{"compound": "InSeS", "space_group": "P21/c", "method": "HSE06", "V/N [Å3/atom]": 26.6}
{"compound": "CoTiRhSe4", "space_group": "Cm", "method": "GGA-PBEsol", "V/N [Å3/atom]": 17.0}
{"compound": "Mg2Cd2S3Se", "space_group": "C2", "method": "PET-OMat-S (machine-learned potential)", "V/N [Å3/atom]": 25.5}
{"compound": "α-Sc", "method": "r²SCAN", "V/N [Å3/atom]": 24.9, "observed": "volume = 24.81 Å³/atom (diffraction)"}
{"compound": "Mo2IrCo", "space_group": "P4/mmm", "method": "vdW-DF-cx", "V/N [Å3/atom]": 13.7}
{"compound": "rutile SnO2", "method": "HSE06", "V/N [Å3/atom]": 12.1, "observed": "volume = 11.92 Å³/atom (diffraction)"}
{"compound": "ScB3N4", "space_group": "Amm2", "method": "MS1", "V/N [Å3/atom]": 8.1}
{"compound": "Ca4BiSe2Cl", "space_group": "I4/mmm", "method": "MACE-MPA-0 (machine-learned potential)", "V/N [Å3/atom]": 28.6}
{"compound": "HgPb3S2SeTe", "space_group": "I4mm", "method": "r²SCAN", "V/N [Å3/atom]": 29.0}
{"compound": "Co2PtNi", "space_group": "Amm2", "system": "(100) biaxial strain, ε = -3%", "method": "GGA-PBEsol", "V/N [Å3/atom]": 11.2}
{"compound": "CaBi2O6", "space_group": "P-31m", "system": "(10-10) biaxial strain, ε = +0.5%", "method": "PET-MAD-S 1.6+D3(BJ) (machine-learned potential)", "V/N [Å3/atom]": 14.7}
{"compound": "LaNa2BiS4", "space_group": "P-1", "system": "uniaxial [001] strain of -2%", "method": "MACE-MPA-0 (machine-learned potential)", "V/N [Å3/atom]": 25.1}
{"compound": "Sn3WSe8", "space_group": "R-3m", "method": "r2SCAN+rVV10", "V/N [Å3/atom]": 26.0}
{"compound": "C12H18Cd2Cl4N6Se2", "space_group": "P-1", "method": "rVV10", "V/N [Å3/atom]": 12.2}
{"compound": "Ba2CaNbS6", "space_group": "C2/m", "system": "external pressure of 4 GPa", "method": "PET-OMat-S (machine-learned potential)", "V/N [Å3/atom]": 24.4}
{"compound": "Gd4BiSbS4", "space_group": "P4/mmm", "method": "MACE-MPA-0 (machine-learned potential)", "V/N [Å3/atom]": 26.9}
{"compound": "Nb3W4Mo", "space_group": "I4/mmm", "system": "external pressure of 10 GPa", "method": "GGA-PBEsol", "V/N [Å3/atom]": 15.6}
{"compound": "SnSe2", "space_group": "R-3m", "method": "rev-vdW-DF2", "V/N [Å3/atom]": 27.0, "observed": "SnSe2 (P-3m1): volume = 25.73 Å³/atom (diffraction)"}
{"compound": "CsCl-type TiRu", "method": "r²SCAN", "V/N [Å3/atom]": 14.4, "observed": "volume = 14.42 Å³/atom (diffraction)"}
{"compound": "NbWGe2Si2", "space_group": "C2/m", "system": "(001) biaxial strain, ε = +0.8%", "method": "GGA-PBEsol", "V/N [Å3/atom]": 14.8}
{"compound": "wolframite-type GaTaO4", "system": "(001) biaxial strain, ε = +2%", "method": "r²SCAN", "V/N [Å3/atom]": 10.9}
{"compound": "BiSe2", "space_group": "C2/m", "system": "uniaxial [010] strain of -1.2%", "method": "HSE06+D3", "V/N [Å3/atom]": 27.7}
{"compound": "Hf2ZrSnO8", "space_group": "I-42m", "method": "r²SCAN", "V/N [Å3/atom]": 11.2}
{"compound": "Mn", "space_group": "P63/mmc", "system": "external pressure of 15 GPa", "method": "r²SCAN", "V/N [Å3/atom]": 10.0, "observed": "Mn (I-43m) at ambient pressure: volume = 12.20 Å³/atom (diffraction)"}